Computed values

When NbRu2CN2 (Amm2) is calculated with SevenNet-0 (machine-learned potential) (remark: without LO-TO splitting), the highest phonon wavenumber at q = 0 (without LO–TO splitting) is 540 cm⁻¹.

When the strontium platinum zinc silicide SrPtZn2Si (I4mm) is calculated with PBEsol (remark: without LO-TO splitting), the highest phonon wavenumber at q = 0 (without LO–TO splitting) is 341 cm⁻¹.

When Ca2NI (P6_3/mmc) is calculated with PBEsol (remark: without LO-TO splitting), the highest phonon wavenumber at q = 0 (without LO–TO splitting) is 463 cm⁻¹.

We ran PET-OMAD-S (machine-learned potential) on SnSi5 (P3m1) (remark: without LO-TO splitting) and found that its highest phonon wavenumber at q = 0 (without LO–TO splitting) is 474 cm⁻¹.

We ran PBEsol on Hf4ZnC2S (P-6m2) (remark: without LO-TO splitting) and found that its highest phonon wavenumber at q = 0 (without LO–TO splitting) is 604 cm⁻¹.

We ran PET-OMAD-S+D3(BJ) (machine-learned potential) on SiBr4 (I-42m) (2 GPa) (remark: without LO-TO splitting) and found that its highest phonon wavenumber at q = 0 (without LO–TO splitting) is 477 cm⁻¹.

When MgZrAg intermetallic (P6_3/mmc) is calculated with PBEsol (remark: without LO-TO splitting), the highest phonon wavenumber at q = 0 (without LO–TO splitting) is 270 cm⁻¹.

When SrMgZnGa2 intermetallic (I-4m2) is calculated with r2SCAN (remark: without LO-TO splitting), the highest phonon wavenumber at q = 0 (without LO–TO splitting) is 247 cm⁻¹.

When CaZnPN (P4/nmm) is calculated with MACE-MPA-0 (machine-learned potential) (remark: without LO-TO splitting), the highest phonon wavenumber at q = 0 (without LO–TO splitting) is 960 cm⁻¹.

When ordered In0.25Al0.75Sb (I-42m) is calculated with PBEsol (remark: without LO-TO splitting), the highest phonon wavenumber at q = 0 (without LO–TO splitting) is 323 cm⁻¹.

We ran r2SCAN on Hf2GaBi3 (P-4m2) (remark: without LO-TO splitting) and found that its highest phonon wavenumber at q = 0 (without LO–TO splitting) is 167 cm⁻¹.

When the indium gallium phosphide In2Ga5P7 (R3m) is calculated with PBEsol (remark: without LO-TO splitting), the highest phonon wavenumber at q = 0 (without LO–TO splitting) is 380 cm⁻¹.

We ran PET-MAD-S 1.6+D3(BJ) (machine-learned potential) on Ga3P2Sb (P-4m2) (remark: without LO-TO splitting) and found that its highest phonon wavenumber at q = 0 (without LO–TO splitting) is 373 cm⁻¹. Experimentally, Ga3P2Sb (alloy, F-43m) has a highest zone-centre phonon of 335 cm⁻¹ (film, Raman scattering).

We ran LDA on the barium platinum telluride BaPtTe (P-6m2) (remark: without LO-TO splitting) and found that its highest phonon wavenumber at q = 0 (without LO–TO splitting) is 162 cm⁻¹.

When CrRh2 intermetallic (Immm) is calculated with HSE06 (remark: not the ground state; doubtful; without LO-TO splitting), the highest phonon wavenumber at q = 0 (without LO–TO splitting) is 250 cm⁻¹.

We ran r2SCAN on AgTeO (P1) (remark: without LO-TO splitting) and found that its highest phonon wavenumber at q = 0 (without LO–TO splitting) is 672 cm⁻¹.

When BeZn3S2Se2 (Pm) is calculated with HISS (remark: without LO-TO splitting), the highest phonon wavenumber at q = 0 (without LO–TO splitting) is 497 cm⁻¹.

We ran r2SCAN on InAl2B2As5 (R3m) (remark: without LO-TO splitting) and found that its highest phonon wavenumber at q = 0 (without LO–TO splitting) is 621 cm⁻¹.

We ran r2SCAN on ordered Cd0.75Zn0.25Te0.75S0.25 (Pmm2) ([001] axis strained by +2%, remaining dimensions unchanged) (remark: without LO-TO splitting) and found that its highest phonon wavenumber at q = 0 (without LO–TO splitting) is 248 cm⁻¹.

We ran optB88-vdW on the cesium iridium telluride CsIrTe2 (P6_3/mmc) (remark: without LO-TO splitting) and found that its highest phonon wavenumber at q = 0 (without LO–TO splitting) is 167 cm⁻¹.

When the barium strontium zinc oxide BaSrZn3O5 (Amm2) is calculated with PBEsol (remark: without LO-TO splitting), the highest phonon wavenumber at q = 0 (without LO–TO splitting) is 605 cm⁻¹.

We ran MACE-MPA-0 (machine-learned potential) on the strontium gallium scandium sulfide SrGaScS4 (P4/nbm) (remark: without LO-TO splitting) and found that its highest phonon wavenumber at q = 0 (without LO–TO splitting) is 406 cm⁻¹.

We ran HISS on TaNi6Sn intermetallic (P4/mmm) (remark: without LO-TO splitting) and found that its highest phonon wavenumber at q = 0 (without LO–TO splitting) is 270 cm⁻¹.

When ordered Mg0.2Cd0.8S0.2Se0.8 (Imm2) is calculated with PBEsol (remark: without LO-TO splitting), the highest phonon wavenumber at q = 0 (without LO–TO splitting) is 326 cm⁻¹.

When Ba2SeH2 (P-3m1) (8 GPa) is calculated with r2SCAN (remark: without LO-TO splitting), the highest phonon wavenumber at q = 0 (without LO–TO splitting) is 881 cm⁻¹.

When Ta4CuAu2 intermetallic (Cmmm) is calculated with SOGGA (remark: without LO-TO splitting), the highest phonon wavenumber at q = 0 (without LO–TO splitting) is 290 cm⁻¹.

We ran HSE06 on the vanadium boride V3B4 (Immm) (uniaxial [100] strain of +2%) (remark: without LO-TO splitting) and found that its highest phonon wavenumber at q = 0 (without LO–TO splitting) is 929 cm⁻¹.

When SbAlF6 (R-3) (at the lattice parameters of IrAlF6) is calculated with HISS (remark: without LO-TO splitting), the highest phonon wavenumber at q = 0 (without LO–TO splitting) is 627 cm⁻¹.

When MgVFe4 intermetallic (F-43m) is calculated with PBEsol (remark: doubtful; without LO-TO splitting), the highest phonon wavenumber at q = 0 (without LO–TO splitting) is 409 cm⁻¹.

When orthorhombic Cu2GeSe3 is calculated with PBEsol (remark: without LO-TO splitting), the highest phonon wavenumber at q = 0 (without LO–TO splitting) is 265 cm⁻¹.

When the scandium gallium nitride ScGa2N3 (Imm2) is calculated with PET-OMat-S (machine-learned potential) (remark: without LO-TO splitting), the highest phonon wavenumber at q = 0 (without LO–TO splitting) is 608 cm⁻¹.

We ran PBEsol on Cd4S2SeTe (R3m) (-0.75% uniaxial strain along [1-100]) (remark: without LO-TO splitting) and found that its highest phonon wavenumber at q = 0 (without LO–TO splitting) is 286 cm⁻¹.